DFT results

monoclinic SrPd9Pt3 (C2/m)
functional: r²SCAN
colour CIELAB (L*): 83
colour CIELAB (a*): 1
colour CIELAB (b*): 2
colour CIELAB (C*): 2

rhombohedral Sc4Pt2CuZn (R-3m)
functional: r²SCAN
states at the Fermi level per eV per atom of its element (Sc 3d): 0.63
states at the Fermi level per eV per atom of its element (Pt 5d): 0.21
states at the Fermi level per eV per atom of its element (Cu 3d): 0.12
states at the Fermi level per eV per atom of its element (Zn 3d): 0.012

monoclinic KBeGaAs2 (C2/m)
functional: r2SCAN + SOC
valence spin splitting: 0.00 meV
valence spin splitting coefficient α: 0.00 eV Å
conduction spin splitting: 0.00 meV
conduction spin splitting coefficient α: 0.00 eV Å

orthorhombic Bi4O4Se3 (Amm2)
functional: r²SCAN
electron mass (along b): 0.19 m_e
electron mass (along c): 1.5 m_e
electron mass (along a): 1.6 m_e

monoclinic CsTlAgCl3 (P2_1/m)
functional: r2SCAN+rVV10 shifted to the HSE06 gap
refractive index at long wavelengths: 1.80
electronic permittivity: 3.24
refractive index at 589 nm: 1.84
birefringence at long wavelengths: 0.028
birefringence at 589 nm: 0.034
Abbe number: 26

tetragonal BaCuAsS4 (I-4)
functional: r2SCAN+rVV10
mean electron effective mass: 1.50 electron masses

monoclinic RbPuTiCl6 (C2/c)
functional: r2SCAN+U+rVV10
nearest neighbours (Ti–Cl): 2.54 Å
nearest neighbours (Pu–Cl): 2.72 Å
nearest neighbours (Rb–Cl): 3.22 Å

orthorhombic Mg3PdAu (Cmcm)
functional: r²SCAN
nearest neighbours (Mg–Pd): 2.72 Å
nearest neighbours (Mg–Au): 2.75 Å

cubic Ru2MoGa (Fm-3m)
functional: r²SCAN
formation energy: -0.17 eV per atom

hexagonal Ba4Sm4Zn3PtO15 (P6_3mc)
functional: r²SCAN
volume: 14.7 Å³ per atom
experimental value: volume 14.79 Å³/atom (diffraction)

rhombohedral Zr3InN (R-3c)
functional: r²SCAN
interband ε2 (0.5 eV): 68
interband ε2 (0.75 eV): 41
interband ε2 (1 eV): 34
interband ε2 (1.25 eV): 26
interband ε2 (1.5 eV): 20
interband ε2 (2 eV): 16

tetragonal Sc2MgBi (P4/mmm)
functional: r²SCAN
states at the Fermi level per eV per atom of its element (Sc 3d): 0.23
states at the Fermi level per eV per atom of its element (Bi 6s): 0.002
states at the Fermi level per eV per atom of its element (Bi 6p): 0.013

BiNiF6 (P312)
functional: r2SCAN+U
volume: 13.8 Å³ per atom

La2MgZn4Ge3 (P-4m2)
functional: r²SCAN
wavelength (dip in reflectance): 650 nm
reflectance (dip in reflectance): 51 %

monoclinic Tl2VI4Cl2 (C2/m)
functional: r2SCAN+U+rVV10
volume: 32.6 Å³ per atom

monoclinic dibismuth trimolybdenum dodecaoxide (C2/c)
functional: r²SCAN
mean Bader basin volume (Bi): 16.9 Å³
mean Bader basin volume (Mo): 9.9 Å³
mean Bader basin volume (O): 14.9 Å³

tetragonal La2RuRh3Si4 (P-4m2)
functional: r²SCAN
electrons per atom (filled shells, Rh 4d): 8.3
band centre from the Fermi level (filled shells, Rh 4d): -3.37 eV
electrons per atom (filled shells, Si 3p): 2.7
band centre from the Fermi level (filled shells, Si 3p): -3.65 eV

monoclinic Tl2AgSbBr6 (P2_1/c)
functional: r2SCAN+rVV10
mean Bader basin volume (Tl): 31.1 Å³
mean Bader basin volume (Ag): 19.4 Å³
mean Bader basin volume (Sb): 20.4 Å³
mean Bader basin volume (Br): 35.1 Å³

SrZrGe2O7 (C2)
functional: r2SCAN shifted to the HSE06 gap
onset of direct absorption at 1 per μm: 5.94 eV
calculated onset above band gap: 0.13 eV
onset of direct absorption at 10 per μm: 6.64 eV
direct absorption at 589 nm: 0.00 per μm
efficiency of an ideal solar cell 0.5 μm thick by direct absorption: 0.0 %

β-LuAlB4
functional: r²SCAN
absorption of a small sphere in water (400 to 700 nm): 17 μm²/μm³
absorption of a small sphere in water (700 to 1350 nm): 5.7 μm²/μm³

rhombohedral ScInPo2 (R-3m)
functional: HSE
calculated band gap: 0.00 eV

Cs2AmCl8 (C2/m)
functional: r2SCAN+rVV10
sizes of spin moments (with spin-orbit coupling, Am): 4.86 μB

hexagonal HfNiPdAl (P6_3mc)
functional: r²SCAN
states at the Fermi level: 0.59 per eV per atom

orthorhombic Y2GeNbN5 (Cmc2_1)
functional: r²SCAN
electrons per atom (filled shells, Y 4d): 1.4
band centre from the valence band top (filled shells, Y 4d): -2.75 eV
electrons per atom (filled shells, Ge 4s): 0.9
band centre from the valence band top (filled shells, Ge 4s): -10.77 eV
electrons per atom (filled shells, Ge 4p): 1.2
band centre from the valence band top (filled shells, Ge 4p): -4.46 eV

triclinic Y(HSO4)3·H2O (P-1)
functional: r²SCAN
calculated least direct gap: 6.51 eV

YV2Ir2 (I4/mmm)
functional: r²SCAN
net magnetic moment: 0.00 μB per atom

monoclinic Rb2LiBS3 (C2)
functional: HSE
calculated least direct gap: 4.13 eV
calculated band gap with spin-orbit coupling: 4.06 eV

Y4Pd3Ga16 (P4/mmm)
functional: r²SCAN
formation energy: -0.61 eV per atom

rhombohedral CsCeS2 (R-3m)
functional: r2SCAN+rVV10
band centre from the valence band top (filled shells, S 3p): -2.99 eV

tetragonal MgPt5Te (P4/mmm)
functional: r²SCAN
formation energy: -0.44 eV per atom

Tl2CdBr3Cl (Immm)
functional: r2SCAN+rVV10 shifted to the HSE06 gap
refractive index at long wavelengths: 2.06
electronic permittivity: 4.26
refractive index at 589 nm: 2.15
birefringence at long wavelengths: 0.108
birefringence at 589 nm: 0.133
Abbe number: 17

YScTe2 (R3m)
functional: r2SCAN+rVV10
mean Bader charge (Y): 1.48 e
mean Bader charge (Sc): 1.54 e
mean Bader charge (Te): -1.51 e